DFT results

DFT (r2SCAN) predicts that ZnNa2Ge [Cmcm, no. 63] has a volume per atom of 22.8 Å³/atom. Experiment gives ZnNa2Ge (Cmcm) a volume of 23.45 Å³/atom (167 K, diffraction).

r²SCAN+rVV10 predicts that Zr6AlN4 [Cmcm, no. 63] has a volume per atom of 14.3 Å³/atom.

r²SCAN+rVV10 gives trisodium thioantimonite [P2_13, no. 198] a volume per atom of 22.6 Å³/atom.

DFT (r2SCAN) gives BaBS3 [P2_1/c, no. 14] a volume per atom of 25.9 Å³/atom.

DFT (r2SCAN) predicts that Ir5Ti4MgSc2 [Immm, no. 71] (NM calculation) has a volume per atom of 15.8 Å³/atom.

r²SCAN+rVV10 gives Mg5BaAs4 [P-3m1, no. 164] a volume per atom of 23.8 Å³/atom.

r²SCAN+rVV10 predicts that BiSn2Ba2 [Immm, no. 71] has a volume per atom of 36.7 Å³/atom.

r²SCAN+U gives Cu2As2O7 [C2/m] a volume per atom of 12.3 Å³/atom. In experiments on Cu2As2O7 (C2/c), the volume is 12.40 Å³/atom (293 K, diffraction).

DFT (r2SCAN) predicts that GaPtCa [Pnma, no. 62] has a volume per atom of 19.8 Å³/atom. In experiments on it, the volume is 20.14 Å³/atom (diffraction).

r²SCAN+rVV10 predicts that ZnIrBa2 [R3m, no. 160] has a volume per atom of 36.0 Å³/atom.

DFT (r2SCAN) gives reidite (zirconium(IV) silicate) a volume per atom of 9.9 Å³/atom. As measured, ZrSiO4 (I41/a) has a volume of 10.09 Å³/atom (diffraction).

DFT (r2SCAN) predicts that IrSc3C4 [C2/m, no. 12] has a volume per atom of 11.6 Å³/atom. In the lab, IrSc3C4 (C2/m) shows a volume of 11.57 Å³/atom (diffraction).